Computed values

Formula & Symmetry & System & Functional & Atomic volume [Å3/atom] & measured \\
\hline
SbOCl$_{9}$ & R3 & - & r²SCAN+D4 & 27 & - \\
V$_{3}$PN & Cmcm & - & DFT (r2SCAN) & 11 & - \\
YbMnSi & P4/nmm & - & DFT (r2SCAN) & 19 & YbMnSi (Pnma): volume = 17.87 Å³/atom (diffraction) \\
Cu3Mg4HfO12 & Im-3 & - & DFT (r2SCAN) & 10 & - \\
WReB$_{4}$ & Pmma & - & DFT (r2SCAN) & 9 & - \\
TlPt$_{2}$S$_{3}$ & R$\bar{3}$m & - & r²SCAN+rVV10 & 22 & - \\
ThNTe2 & Cmcm & - & optB86b-vdW & 26 & - \\
LaAuO$_{2}$ & R$\bar{3}$m & - & hybrid DFT (HSE06) & 19 & - \\
CaYbAs & I4/mmm & - & DFT (r2SCAN) & 26 & - \\
rocksalt SnAs & Fm$\bar{3}$m & - & DFT (r2SCAN) & 24 & - \\
Mg$_{3}$Mn$_{4}$Fe$_{9}$As$_{8}$ & P4mm & - & DFT (r2SCAN) & 15 & - \\
Cs$_{2}$MgFe(CN)$_{6}$ & Fm$\bar{3}$m & spin polarization neglected & r²SCAN+rVV10 & 17 & - \\
Ta$_{3}$MnCo$_{8}$ & P$\bar{4}$m2 & - & DFT (r2SCAN) & 13 & - \\
Ga(OH)$_{3}$ & Cc & spin polarization neglected & r²SCAN+rVV10 & 7 & - \\
Rb$_{2}$PbCl$_{6}$ & Fm$\bar{3}$m & - & DFT (r2SCAN) & 30 & volume = 29.46 Å³/atom (diffraction) \\
NaY(CO$_{3}$)$_{2}$ & P$\bar{6}$c2 & - & DFT (r2SCAN) & 12 & - \\
Nd3TlN & No. 221 & - & DFT-PBE & 26 & - \\
Na$_{2}$Sn(C$_{2}$O$_{4}$)$_{2}$ & C2/c & - & DFT (r2SCAN) & 13 & volume = 12.73 Å³/atom (diffraction) \\
KIr$_{4}$ZnGaAs$_{2}$ & P4/mmm & - & DFT (r2SCAN) & 18 & - \\
YP$_{5}$ & P2$_{1}$/m & - & DFT (r2SCAN) & 20 & - \\
(H3O)LuF4 & Cc & - & DFT-PBE & 10 & - \\
Sc$_{5}$NiTl$_{2}$Sn & Cmcm & - & DFT (r2SCAN) & 22 & - \\
CoWN$_{2}$ & P6$_{3}$/mmc & - & DFT (r2SCAN) & 10 & - \\
PbNi$_{3}$O$_{6}$ & P$\bar{3}$1m & - & r²SCAN+U & 12 & - \\
VCr2P3 & P63/mmc & - & DFT (r2SCAN) & 14 & - \\
Hg$_{2}$OI & C2/m & - & r²SCAN+D4 & 26 & Hg2OI (C2/c): volume = 25.21 Å³/atom (diffraction) \\
WSeS & P$\bar{3}$m1 & - & rev-vdW-DF2 & 19 & - \\
NiSeS & P213 & - & r²SCAN+rVV10 & 17 & - \\
CdIn2Te4 & I-42m & - & r²SCAN+rVV10 & 35 & CdIn2Te4 (I-4): volume = 34.10 Å³/atom (diffraction) \\
SrYCoMnO$_{6}$ & P$\bar{1}$ & - & r²SCAN+U & 11 & - \\
NiBr$_{4}$ & P$\bar{3}$m1 & - & r²SCAN+rVV10 & 27 & - \\
CeAg2Al5 & No. 71 & - & DFT (r2SCAN) & 19 & - \\